Calculated properties

Experiment gives GaN (P63mc) a formation enthalpy of -130 kJ/mol (a quantity whose measured values have been debated). cubic gallium(III) nitride was studied in LAK, where its formation energy equals -0.64 eV/atom.